PET-OMAD-S (machine-learned potential) predicts that orthorhombic GeSi7 in Pmm2 ([100]–[010] shear strain: +1.5%) has a strain energy of 0.525 meV per atom and a shear stress component of 0.543 GPa. DFT (PBEsol) gives PbFeZr2O6 in P4/mmm a calculated bandgap of 0.0 eV. DFT-LDA gives Fe2NiB3 in Cmcm a DOS within ~0.4 eV of EF of 0.599 states/eV per atom, a spin polarization near the Fermi level of -27.45 % and a maximum local spin moment of 0.838 μ_B. MACE-MPA-0 (machine-learned potential) predicts that pretulite (scandium phosphate) (+2% biaxial (001) strain at constant perpendicular cell length) has a strain energy of 6.575 meV per atom and a ⟨σ∥⟩ (tension positive) of 4.521 GPa. DFT (PBEsol) predicts that hexagonal Ni2AgIn in P-6m2 (+3% (0001) biaxial strain) has a V/N of 16 A^3/atom. SevenNet-0 (machine-learned potential) gives monoclinic BAlAsSb in Pm a bulk modulus of 69 GPa. PBE+D3(BJ) predicts that monoclinic AgCu4Al5 in C2/m (+3.6% strain along [010], no Poisson relaxation) has a DOS within ~0.2 eV of EF of 0.222 states/eV per atom, a strain energy of 11.73 meV per atom and an axial stress under uniaxial loading (tensile positive) of 6.981 GPa. PBE+D3(BJ) predicts that trigonal tellurium (+1% (0001) biaxial strain) has a V/N of 32 A^3/atom. In experiments on unstrained Te (P3221), the volume is 33.77 Å³/atom (diffraction). SevenNet-l3i5 (machine-learned potential) predicts that FeCoNi2 in Pmmm (-2% biaxial strain in the (001) plane) has a V/N of 11 A^3/atom. r2SCAN meta-GGA predicts that vacancy-ordered double perovskite Rb2SnCl6 in Fm-3m (-1.5% uniaxial strain along [110]) has a lowest zone-centre optic mode frequency (negative when imaginary) of 25.46 cm-1, a ⟨ε∞⟩ of 2.752 and a long-wavelength refractive index n∞ averaged over polarisation directions of 1.659. Measurements on unstrained Rb2SnCl6 (Fm-3m) find a refractive index of 1.665 (powder, at 589 nm, grain immersion in white light). DFT (PBE) predicts that NiAs-type chromium arsenide in P6_3/mmc has a DOS within ~0.2 eV of EF of 0.552 states/eV per atom, a Fermi velocity averaged over the Fermi surface of 4.470 10⁵ m/s, a spin polarization near the Fermi level of 26.39 % and a maximum local spin moment of 2.880 μ_B. Experiment gives CrAs (orthorhombic MnP-type, Pnma) an ordered moment of 1.7 μB (powder, for Cr, neutron diffraction). DFT-LDA predicts that Al3Co in Imm2 has a DOS within ~0.2 eV of EF of 0.347 states/eV per atom and a Fermi velocity averaged over the Fermi surface of 4.562 10⁵ m/s. SCAN predicts that Rh in Fm-3m has a bulk modulus of 277 GPa. Measurements on it find a bulk modulus of 282 GPa (298 K). DFT (PBEsol) predicts that orthorhombic cupric oxide in Cmc2_1 has a V/N of 11 A^3/atom. As measured, CuO (C2/c) has a volume of 10.13 Å³/atom (diffraction). DFT-LDA gives aluminum antimonide (-3% (001) biaxial strain) (remark: without LO-TO splitting) a highest optical phonon frequency at Γ of 331 cm-1. In the lab, unstrained AlSb (F-43m) shows a highest zone-centre phonon of 319 cm⁻¹ (infrared reststrahlen reflectivity). PBE+D3 predicts that double perovskite Cs2CuBiCl6 has a V/N of 30 A^3/atom. MACE-MPA-0 (machine-learned potential) predicts that tetragonal GeSi3 in P-4m2 (-1.5% (100) biaxial strain) has a strain energy of 5.209 meV per atom and a ⟨σ∥⟩ (tension positive) of -2.675 GPa. DFT-LDA gives trigonal NbWS2Se2 in P3m1 (+3% biaxial (0001) strain at constant perpendicular cell length) a DOS within ~0.2 eV of EF of 0.499 states/eV per atom. DFT-LDA gives B2NP in R3m (-0.8% biaxial strain in the (11-20) plane) a V/N of 8 A^3/atom. r2SCAN meta-GGA gives KBBF (KBe2BO3F2) in R32 (-2.25% biaxial strain in the (0001) plane) an average electron effective mass of 0.59 m_e. r2SCAN meta-GGA predicts that wurtzite-derived zinc silicon nitride (+0.5% (001) biaxial strain) has an average electron effective mass of 0.34 m_e. rev-vdW-DF2 predicts that trigonal ScGe2SbS5 in P3m1 (remark: doubtful) has an average electron effective mass of 0.78 m_e. PET-OMat-S (machine-learned potential) predicts that MgCuO2 in Pmc21 has a Hill-averaged shear modulus GH of 29.16 GPa and an E_Hill of 81.08 GPa. HSE06@PBE predicts that monoclinic CaCH2S3Cl in C2/m has a calculated direct band gap of 1.283 eV. r2SCAN meta-GGA gives InGaP2 in P3m1 (+2.4% biaxial strain in the (0001) plane) a lowest zone-centre optic mode frequency (negative when imaginary) of 67.36 cm-1. DFT (PBE) gives tetragonal Ni3Fe in I4/mmm an E_form of -0.1 eV atom⁻¹. DFT (PBEsol) predicts that tetragonal hafnium titanate in P-4m2 has a calculated direct band gap of 2.362 eV. DFT (PBEsol) gives hexagonal HfMoN2 in P-6m2 a D_calc of 11.73 g cm⁻³, a mean nearest-neighbour distance of 2.189 angstrom, a cell parameter a of 2.928 angstrom, a lattice parameter c of 5.766 angstrom and a ⟨dNN⟩ (Hf site, 6-fold coordination) of 2.291 angstrom. r2SCAN+rVV10 gives NbVO4 in Pmn21 (+2.25% uniaxial strain along [010], other dimensions held) a DOS within ~0.4 eV of EF of 0.356 states/eV per atom, a spin polarization near the Fermi level of 80.68 % and a maximum local spin moment of 1.775 μ_B. DFT (PBE) predicts that TiRuPb in P-62m (at 2 GPa) has a DOS within ~0.2 eV of EF of 0.663 states/eV per atom. DFT (PBE) predicts that rhombohedral cesium oxide in R-3m (+3% strain along [1-100], no Poisson relaxation) has a calculated direct band gap of 0.923 eV. In experiments on unstrained Cs2O (R-3m), the smallest direct gap is 2.2 eV (powder, 4.2 K, optical absorption). PET-MAD-S 1.6 (machine-learned potential) predicts that defect chalcopyrite cadmium indium telluride has a V/N of 36 A^3/atom. Experimentally, it has a volume of 34.10 Å³/atom (diffraction).